Computed values

Compound & Symmetry & Case & experiment & Theory & Remark & Result \\
\hline
TaCe3O6Cl3 & P63/m & +2.4% (0001) biaxial strain & unstrained TaCe3O6Cl3 (P63/m): a = 9.317, c = 5.356 Å (diffraction) & PBEsol & - & lattice parameter along the a axis 9.381 Å; unit-cell edge length c 5.284 Å; density 6.627 g/cc; mean nearest-neighbour (NN) spacing 2.298 Å; shortest Ce nearest-neighbour distance 2.306 Å; distance from cerium to the furthest atom in its first coordination sphere 2.641 Å \\
Si2CO6 & C2 & +2% strain applied along the [010] axis & - & PBE+D3 & - & reciprocal of the direction-averaged inverse hole effective mass 2.623 m_0 \\
AlB7As8 & Imm2 & - & - & GFN1-xTB (tight binding) & doubtful: it relaxed to a cell whose proportions differ from the given one's by over 8% & mean density of states in a window of roughly ±0.4 eV centred on E_F 0.118 states/eV per atom \\
Zn5Hg2S6Te & R3m & -1% (0001) biaxial strain & - & r2SCAN+D3(BJ) & - & E_strained − E_unstrained 1.676 meV/atom; mean biaxial stress (tension positive) -1.196 GPa \\